According to GGA-PBE, TiVO4 (I-4m2) (+2.4% biaxial strain in the (001) plane) has a cell length a of 3.862 Å, a cell parameter along the c axis of 9.257 Å, a theoretical density of 3.916 g cm⁻³, a mean nearest-neighbour distance of 1.946 Å, a minimum distance from O to its nearest neighbors of 1.931 Å and a longest O–neighbour distance in the first coordination sphere of 1.994 Å.
At the GGA-PBE level, epsilon-FeSi (P213) (remark: doubtful: it includes the strain energy of another functional's geometry) shows an E_f of -0.5 eV atom⁻¹. When it is measured, the formation enthalpy is -0.412 eV/atom (298 K).
According to MACE-MPA-0 (machine-learned potential), gamma-Nb4N3 (I4/mmm, #139) (biaxially strained by +1% in the (001) plane) has a total energy per atom referenced to zero strain of 4.565 meV atom⁻¹ and a mean in-plane stress σ_∥ (positive = tensile) of 5.904 GPa.
At the GGA-PBE level, SnC (P63mc, #186) shows a calculated electronic band gap of 1.1 eV.
According to SevenNet-0 (machine-learned potential), PtNi3 (C2/m, #12) (ε_[010] = +1%, uniaxial) has a mean atomic volume of 12 A^3/atom.
At the GGA-PBEsol level, MgZnTe2 (R3m, #160) shows a mean atomic volume of 30 A^3/atom.
At the rev-vdW-DF2 level, PdSeS (Pca21) (-1.5% uniaxial strain along [010]) shows a cell length a of 5.702 Å, a b-axis lattice constant of 7.274 Å, a cell parameter along the c axis of 5.785 Å, a theoretical density of 6.020 g cm⁻³, a mean nearest-neighbour distance of 2.301 Å and a minimum distance from Pd to its nearest neighbors of 2.363 Å.
At the GLLB-SC level, Cu2Al2SbPCl2 (C2) shows a calculated minimum direct energy gap of 2.765 eV.
According to PBE+D3(BJ), NbMo3S8 (Pmm2, #25) (biaxially strained by +1.2% in the (010) plane) has a mean atomic volume of 18 A^3/atom.
According to GGA-PBE, orthorhombic Ba2In2O5 has a mean atomic volume of 18 A^3/atom. When it is measured, the volume is 16.97 Å³/atom (diffraction).
According to GGA-PBEsol, Cs2LiInCl6 (P4/mmm, #123) (biaxially strained by -0.8% in the (001) plane) has a cell length a of 5.099 Å, a cell parameter along the c axis of 10.63 Å, a theoretical density of 3.606 g cm⁻³, a mean nearest-neighbour distance of 2.681 Å, a minimum distance from In to its nearest neighbors of 2.412 Å and a longest In–neighbour distance in the first coordination sphere of 2.550 Å.
At the GGA-PBEsol level, Ti4CN3 (C2/m, #12) shows a minimum distance from C to its nearest neighbors of 2.099 Å and a longest C–neighbour distance in the first coordination sphere of 2.107 Å.